Task: estimate the r2SCAN meta-GGA result for NaNiF5 in P212121.
Answer: density 3.65 g/cm³, energy above competing phases -15 meV/atom and cohesive energy 3.56 eV/atom

Q: What does DD-RSH-CAM give for C2H4B7N7 in Pm, no. 6?
A: The computed excess of the least direct gap over the band gap by DD-RSH-CAM is 0.27 eV.

Q: What does r2SCAN meta-GGA give for the TaWCN (001) surface in Pmm2, no. 25?
A: The surface energy is 2.86 J/m2.

Task: estimate the r²SCAN+rVV10 result for Re4AsS8Br2 in P-1, no. 2.
Answer: density 6.20 g/cm³, energy above competing phases 21 meV/atom and cohesive energy 4.71 eV/atom

Q: What does r²SCAN+rVV10 give for the ordered Ga0.5Al0.5SiAs (010) surface in Pmn2_1, no. 31?
A: The surface energy is 0.85 J/m2.

Task: estimate the r2SCAN meta-GGA result for the (213) surface of LiCuFeSnS4 in I-4 (remark: may be polar).
Answer: surface energy 0.50 J/m2

Task: estimate the r2SCAN meta-GGA result for the CrTc2C2 (10-13) surface in P6_3/mmc, no. 194 (non-spin-polarized).
Answer: work function 4.68 eV

Task: estimate the r²SCAN+rVV10 result for BaSnGePN5 in P2_12_12_1, no. 19.
Answer: volume 14.4 Å³/atom

Q: What does r2SCAN meta-GGA give for PrRe2Al2C in P4/mmm?
A: The formation energy is -0.31 eV/atom.

Task: estimate the DFT-LDA result for PbSb in P63/mmc.
Answer: shear modulus 13 GPa and Young's modulus 37 GPa

Task: estimate the r²SCAN+U result for NbV3O10 in Pc, no. 7.
Answer: computed least direct gap 2.01 eV

Q: What does HSE06 hybrid DFT give for ScTi4Ni4CuGe5 in R3m?
A: The computed band gap is 0.47 eV.

Task: estimate the r2SCAN meta-GGA result for CuBe3AlO5 in P3m1.
Answer: net magnetic moment 0.00 μB/atom

Q: What does r²SCAN+rVV10 give for Li4CuAgSb2 in I-42d, no. 122?
A: The computed least direct gap is 0.70 eV.

Task: estimate the HSE06 hybrid DFT result for ordered GeSe0.5S0.5 in R3m, no. 160.
Answer: computed least direct gap 0.67 eV and computed band gap with spin-orbit coupling 0.67 eV
In experiments on GeSe0.5S0.5 (alloy, Pnma), the smallest direct gap is 1.38 eV (polarised absorption and photoreflectance) and the band gap is 1.28 eV (optical absorption).

Task: estimate the r2SCAN meta-GGA result for YMg2SbO6 in C2/m, no. 12.
Answer: volume 12.8 Å³/atom

Task: estimate the r2SCAN meta-GGA result for Ga4OSe5 in P3m1, no. 156.
Answer: computed least direct gap 1.61 eV

Q: What does r2SCAN meta-GGA give for ScZnGaGe in Pmmm?
A: The density is 6.24 g/cm³, the cohesive energy is 3.49 eV/atom and the states at Fermi level is 0.402 per eV per atom.

Q: What does Meep, on r²SCAN give for HfCuSi in Pnma, no. 62 (gap: HSE06, wavelength: 248, period: 100, width: 30, height: 150)?
A: The wire grid's extinction ratio at 248 nm is 35.6 dB and the wire grid's transmittance at 248 nm is 44 %.

Q: What does r2SCAN meta-GGA give for CaB2O4 (calcium metaborate) in P2_1/c, no. 14?
A: The formation energy is -2.91 eV/atom.
In experiments on CaB2O4 (orthorhombic, Pbcn), the formation enthalpy is -2031 kJ/mol.

Q: What does r²SCAN+rVV10 give for InSbS4 in I-4, no. 82?
A: The density is 3.70 g/cm³, the energy above competing phases is 139 meV/atom and the cohesive energy is 3.26 eV/atom.

Task: estimate the r2SCAN meta-GGA result for the (100) surface of Ca2GeO4 (calcium orthogermanate) in Pbca, no. 61.
Answer: surface energy 1.04 J/m2

Q: What does r²SCAN+rVV10 give for the HgIn (01-12) surface in R-3m, no. 166?
A: The work function is 4.11 eV.

Q: What does r2SCAN meta-GGA give for Ti2WReN4 in P-6m2, no. 187?
A: The bulk modulus is 340 GPa.